DFT results

Crystal  Symmetry  System  Method  Remark  Result  experiment
Sm2GeO5  Pnma  -  DFT (r2SCAN)  4f levels left out  calculated band gap 4.10 eV  -
hexagonal WRe₃Ru₂B₉  P6₃mc, no. 186  -  DFT (r2SCAN)  -  ΔEf -0.38 eV per atom  -
LiIrIn2  Fm-3m  -  r²SCAN+rVV10  -  density 10.60 g cm⁻³; ΔE vs. competing phases -25 meV/atom; cohesive energy per atom 4.02 eV per atom; DOS(EF) 0.35 per eV per atom  -
TiPd5Hg2  Immm  -  DFT (r2SCAN)  -  ΔEf -0.31 eV per atom  -
cubic MgZr₃N  Pm3̄m, no. 221  -  DFT (r2SCAN)  -  electrical resistivity due to phonon scattering at 300 K in the direction of highest conductivity (r²SCAN plus any spin-orbit coupling correction) 33.14 μΩ·cm  -
hexagonal titanium dinitride  P6̄m2, no. 187  -  DFT (r2SCAN)  -  ΔEf -0.80 eV per atom  -
hexagonal niobium nitride  P6̄2m, no. 189  -  DFT (r2SCAN)  -  bulk modulus K 300 GPa  NbN (hexagonal epsilon-NbN, P63/mmc): bulk modulus = 373.3 GPa (ceramic, 300 K, ultrasonic interferometry)
Pd3Pb2S2  Pmmn  (001) surface  DFT (r2SCAN)  -  surface energy per unit area 0.37 J/m2  -
trigonal YScO₂S  P3m1, no. 156  -  DFT (r2SCAN)  -  bulk modulus K 135 GPa  -
(211) perovskite-type YRh₃B surface  Pm3̄m, no. 221  -  r²SCAN+rVV10  -  work function 4.10 eV  -
trigonal SrIn₂AsP  P3̄m1, no. 164  -  G0W0@r²SCAN, with spin-orbit coupling where it matters, averaged at 300 K, over all directions  -  average hole effective mass (G0W0) 0.17 m0  -
(001) triclinic PdSi₄O₉N₂ surface  P1̄, no. 2  -  r²SCAN+rVV10  may be polar  surface energy per unit area 1.55 J/m2  -